compound  space group  system  functional  remark  result  experiment
TiPt6Ga  P4/mmm  -  DFT (r2SCAN)  -  a-axis length 3.918 Å; c-axis lattice parameter 7.830 Å; calculated density 17.79 g cm⁻³; average nearest-neighbor distance ⟨dNN⟩ 2.752 Å; mean interatomic distance between gallium and its 12 nearest neighbouring atoms 2.786 Å  -
BiAt  C2/m  -  HSE06+D3(BJ)  -  calculated largest Eg near the Fermi energy 0.784 eV; calculated energy gap between occupied and unoccupied states 0.784 eV  -
Ca2RuIrO6  C2/m  -  DFT-PBEsol  -  net magnetization 0.04 μB/atom  -
Ti4Ni2O  Fd-3m  Mn substituting for Ti (16-fold site), 1 out of 16  HSE12s  -  D(E) averaged from about 0.4 eV below to about 0.4 eV above EF 0.283 states/eV per atom; spin polarization ratio near the Fermi energy 6.89 %; total spin magnetic moment of the cell 17.36 μB; largest local spin magnetic moment μ_spin 4.268 μB  -
MgSnAt4  -  2D form  DFT (r2SCAN)  -  electron affinity (EA) 3.36 eV  -
Ti2AlN MAX phase (10-10)  -  7.7 Å thin film  DFT (r2SCAN)  -  work function 4.01 eV  -
scheelite-type ScVO4 (001)  -  10.5 Å thin film  hybrid DFT (HSE06)  -  specific surface energy 0.52 J m⁻²  -
Ta3Nb2Pt  Cmmm  -  DFT (r2SCAN)  -  mean interatomic distance between tantalum and its 8 nearest neighbouring atoms 2.827 Å  -
HfCu4Zn4  I4/mmm  In substituting for Zn, 1 out of 12  DFT (LDA)  doubtful: it includes the strain energy of another functional's geometry  substitutional energy 0.55 eV  -
MgCdZn8O10  Cmmm  -  DFT (LDA)  doubtful: it includes the strain energy of another functional's geometry  mixing enthalpy with respect to I4/mmm MgZn4O5 and I4/mmm CdZn4O5 8.928 meV per atom  -
LiSrBi (100)  Pnma  12.1 Å thin film  hybrid DFT (HSE06)  doubtful: the cells may differ in a second way, such as a distortion that only some of them made, so their differences needn't come from the stated change  calculated minimum direct band gap 0.911 eV  -
SrCo2GeP  I4mm  (100) surface, 5.7 Å film  r2SCAN+rVV10  -  D(E) averaged from about 0.2 eV below to about 0.2 eV above EF 0.686 states/eV per atom  -
Ge2SeTe  -  sheet  DFT (r2SCAN)  doubtful  electron affinity (EA) 3.54 eV  -
In3GaAs4  R3m  neutral Ga vacancy (site 1 of 2), pure-element reservoirs, 48-atom supercell  DFT (r2SCAN)  -  ΔEf 3.66 eV  -
LuScMnFe3C4  C2  -  SOGGA11  -  D(E) averaged from about 0.4 eV below to about 0.4 eV above EF 0.628 states/eV per atom; mixing enthalpy with respect to F222 LuScMn4C4 and F222 LuScFe4C4 -3.031 meV per atom  -
Ta2AlO6  P42/mnm  (001) surface, 8.9 Å film  hybrid DFT (HSE06)  doubtful: a missing or small moment may come from starting with too little spin, or none  work function 4.26 eV  -
AgAl5  P3m1  In substituting for Al (site 6 of 10), 1 in 40  DFT (r2SCAN)  -  D(E) averaged from about 0.4 eV below to about 0.4 eV above EF 0.348 states/eV per atom  -
Mg3In2Ga  Cmmm  -  SevenNet-l3i5 (machine-learned potential)  without LO-TO splitting  highest optical phonon frequency at Γ 197 cm⁻¹  -
Ti2Mn2Rh2GaAl  P-4m2  -  DFT (r2SCAN)  doubtful  a-axis length 4.263 Å; c-axis lattice parameter 5.942 Å  -
Pb6Se5Te (010)  C2/m  19.6 Å thin film  revTPSS  -  electron affinity (EA) 4.11 eV  -
CuNb2O6  P-1  Fe substituting for Cu, 1 out of 4  DFT (r2SCAN)  not the ground state  total spin magnetic moment of the cell 7 μB; largest local spin magnetic moment μ_spin 4.057 μB  -
Ta3Nb3Ga2N2  Cm  -  DFT (r2SCAN)  -  calculated density 11.41 g cm⁻³; average nearest-neighbor distance ⟨dNN⟩ 2.264 Å; a-axis length 10.58 Å; unit-cell parameter b 3.295 Å; c-axis lattice parameter 8.257 Å; lattice angle β of the conventional cell 90.06 deg  -
monoclinic Ba2BiTaO6  -  Cr substituting for Bi, 1 out of 4  HISS  -  calculated largest Eg near the Fermi energy 3.324 eV; calculated energy gap between occupied and unoccupied states 3.324 eV; total spin magnetic moment of the cell 3 μB; largest local spin magnetic moment μ_spin 2.626 μB  Ba2BiTaO6 (R-3): band gap 3.2 eV (film, 40 nm, optical absorption)
Ga3As2Sb  P-4m2  neutral As-on-Sb antisite, 24-atom cell, from the pure elements  hybrid DFT (HSE06)  doubtful: it includes the strain energy of another functional's geometry  ΔEf -0.55 eV  -
Ni3Si  Pm-3m  (311) surface, 4.2 Å film  hybrid DFT (HSE06)  doubtful: it includes the strain energy of another functional's geometry  specific surface energy 2.23 J m⁻²  -
FeGe2  I4/mcm  Sb substituting for Ge, 1 out of 16  hybrid DFT (HSE06)  -  D(E) averaged from about 0.4 eV below to about 0.4 eV above EF 0.243 states/eV per atom; spin polarization ratio near the Fermi energy 31.88 %; total spin magnetic moment of the cell 17.35 μB; largest local spin magnetic moment μ_spin 2.633 μB  -
ScO2  C2/m  -  DFT (LDA)  -  calculated largest Eg near the Fermi energy 3.252 eV; calculated energy gap between occupied and unoccupied states 3.252 eV  -
SrY2O4  Cmcm  Ba substituting for Sr, 1 out of 4  r2SCAN+D3(BJ)  doubtful: it includes the strain energy of another functional's geometry  substitutional energy 0.50 eV  -
Ca2Ag  Pnma  -  hybrid DFT (HSE06)  doubtful: it includes the strain energy of another functional's geometry  formation enthalpy -0.18 eV/atom  -
Al4Zr2C5  C2/m  Mo substituting for Zr, 1 out of 6  PET-OMat-S (machine-learned potential)  -  substitutional energy 2.36 eV  -
Pt4Cu3Al3  P3m1  -  DFT-PBEsol  without LO-TO splitting  highest optical phonon frequency at Γ 360 cm⁻¹  -
NbWMoS6  P3m1  As substituting for S (site 1 of 6), 1 out of 24  mBEEF  -  D(E) averaged from about 0.4 eV below to about 0.4 eV above EF 0.260 states/eV per atom  -